MnP-type NiSi (Pnma, orthorhombic), at 12 GPa by r2SCAN => volume 11 Å³/atom; vs expt.: NiSi (Pnma) at ambient pressure: volume 12.09 Å³/atom (diffraction)
ordered Zr₀.₅Ti₀.₅Si (Pmn2₁, orthorhombic), uniaxially strained by -4.5% along [010] by TPSS (remark: doubtful: the average over energy may be far from the value at the Fermi level itself, and can even change the other way) => density of states within about 0.2 eV of the Fermi level 0.293 states/eV per atom
CoSbH₃ (Cmcm, orthorhombic) by rev-vdW-DF2 => density of states within about 0.2 eV of the Fermi level 0.157 states/eV per atom
CoGe (Pnma) by PBE => volume 13 Å³/atom
Pb₂SnTiO₆ (P4mm, tetragonal), uniaxially strained by +1.2% along [110] by PBE => mean transverse strain -0.531 %
Co₅Pt₂Cu (P3m1, trigonal), under biaxial strain of +1.5% in the (0001) plane by PBEsol => density of states within about 0.2 eV of the Fermi level 0.928 states/eV per atom, spin polarisation near the Fermi level -62.61 %, largest spin moment on one atom 1.867 μB, mean in-plane stress, positive in tension 6.508 GPa
TaMo₃S₈ (P6̄m2, hexagonal), under biaxial strain of +3% in the (0001) plane by GFN1-xTB (tight binding) (remark: doubtful: it relaxed to a cell whose proportions differ from the given one's by over 8%) => volume 19 Å³/atom
BiSb (P2/m, monoclinic), +3% [001]/[010] shear strain by MACE-MPA-0 (machine-learned potential) => energy relative to the unstrained cell 0.681 meV/atom, shear stress 0.210 GPa